α-iron(III) fluoride (-1.5% biaxial strain in the (0001) plane) was studied in PBE+U, where its computed VBM–CBM gap equals 4.15 eV.
Within HSE06@PBE, InGa3Al2N6 [P3m1] is found to have a computed VBM–CBM gap of 1.98 eV.
NaMn2InTe4 [I-42m] was studied in GGA-PBE, where its average volume per atom equals 34.4 Å³ per atom.
Na3CoNi4O8 [C2/m] was studied in r²SCAN, where its net magnetic moment μ equals 0.12 Bohr magnetons per atom.
YCo2NiO6 [Cmcm] was studied in r²SCAN, where its net magnetic moment μ equals 0.50 Bohr magnetons per atom.
Within RPBE, C2SiTi [P63mc] is found to have an orientationally averaged effective hole mass (harmonic average) of 0.690 m0.
Within Stillinger-Weber (force field), ordered Hg0.5Zn0.5Se [P3m1] (-1% uniaxial strain along [0001]) is found to have a minimum optical phonon frequency ω_min at the Γ point (imaginary modes negative) of 56.13 cm^-1.
Within revPBE, a 2D sheet of BiSb5Te9 is found to have an IP of 4.98 eV.
Within r²SCAN+rVV10, C3Ge2Si4Sn [R3m] is found to have a unit-cell parameter a of 3.141 Å, a unit-cell edge length c of 52.08 Å, a density of 4.617 g/cm^3 and an average nearest-neighbor distance ⟨d_NN⟩ of 2.077 Å.
Within SevenNet-l3i5 (machine-learned potential), VTaO4 (vanadium tantalum oxide) [P-4m2] (at 2.5 GPa) is found to have an average volume per atom of 10.1 Å³ per atom.
SnTiSe4 (tin titanium selenide) [P-3m1] was studied in PBE+D3(BJ), where its average volume per atom equals 23.2 Å³ per atom.
Within GGA-PBEsol, HfRu2N3 [P-3m1] is found to have a density of 11.69 g/cm^3, an average nearest-neighbor distance ⟨d_NN⟩ of 2.140 Å, a unit-cell parameter a of 3.237 Å, a unit-cell edge length c of 6.615 Å and a ⟨d⟩ from the Ru site to its 6 NNs of 2.138 Å.
Within HSE06@PBE, a 2D sheet of molybdenum ditelluride is found to have an IP of 4.93 eV.
Within WC, TaNbW2O8 (tantalum niobium tungsten oxide) [Pm] (remark: doubtful: it includes the strain energy of another functional's geometry) is found to have an E_f of -2.32 eV per atom.
rock-salt HfN [Fm-3m] was studied in PW91, where its elastic constant C44 equals 118.8 GPa, its VRH Poisson's ratio equals 0.257, its longitudinal acoustic velocity (polycrystalline average) equals 5.937 km/s, its transverse elastic wave velocity in the polycrystal equals 3.395 km/s and its Debye temperature (elastic) equals 494.6 K. When HfN (Fm-3m) is measured, the C44 is 150 GPa (295 K, neutron scattering), the Poisson's ratio is 0.25 (cubic) and the Debye temperature is 421 K (calorimetric).
Within HSE06@PBE, MgCdIn4S8 (magnesium cadmium indium sulfide) [F-43m] is found to have a computed minimum direct band gap of 2.474 eV.
ScGaAl6N8 (scandium gallium aluminum nitride) [C2/m] (-0.75% biaxial strain in the (100) plane) was studied in GGA-PBEsol, where its computed VBM–CBM gap equals 2.53 eV.
Within GGA-PBEsol, ordered Sn0.125Ge0.875 [R3m] (+3% biaxial strain in the (0001) plane, other dimensions held) is found to have a mean density of states in a window of roughly ±0.2 eV centred on E_F of 0.067 states/eV per atom, a strain energy E_s of 18.92 meV/atom and an average in-plane stress (σ_xx + σ_yy)/2 (tensile > 0) of 4.040 GPa.
vanadium dioxide [I4/mmm] was studied in revPBE, where its mean density of states in a window of roughly ±0.4 eV centred on E_F equals 0.423 states/eV per atom, its spin polarisation near the Fermi level equals 71.31 % and its largest local spin magnetic moment μ_spin equals 1.010 Bohr magnetons.
Within r²SCAN, Mg2ZnO3 (magnesium zinc oxide) [P-3m1] (+0.8% uniaxial strain along [1-100]) is found to have an orientationally averaged effective hole mass (harmonic average) of 1.181 m0, a strain energy E_s of 0.490 meV/atom and an axial stress under uniaxial loading (tensile positive) of 2.217 GPa.
Within GGA-PBE, PbHgSeTe [Pmm2] is found to have a density of 6.534 g/cm^3, an average nearest-neighbor distance ⟨d_NN⟩ of 2.847 Å, a unit-cell parameter a of 4.636 Å, a unit-cell edge length b of 4.910 Å, a unit-cell edge length c of 6.858 Å and a ⟨d⟩ from the Pb site to its 4 NNs of 3.069 Å.
CsSr2AsI2 [P-6m2] was studied in GGA-PBEsol, where its orientationally averaged effective hole mass (harmonic average) equals 0.767 m0, its isotropic shear modulus μ (Hill approximation) equals 12.82 GPa, its polycrystalline Young's modulus (Hill) equals 32.44 GPa, its elastic constant C11 equals 37.23 GPa and its elastic constant C12 equals 17.41 GPa.
Within HSE06@PBE, Ge3Si2Sn [Imm2] (-2% uniaxial strain along [010]) is found to have a computed minimum direct band gap of 1.099 eV.
CoNi2Si6 [Immm] (+3% uniaxial strain along [100]) was studied in GFN1-xTB (tight binding), where its average volume per atom equals 14.5 Å³ per atom.